First-principles data

formula & space group & theory & volume [Å³ per atom] & measured \\
\hline
Sb2S3 & C2/m & vdW-DF-C09 & 23 & Sb2S3 (Pnma): volume = 24.25 Å³/atom (173 K, diffraction) \\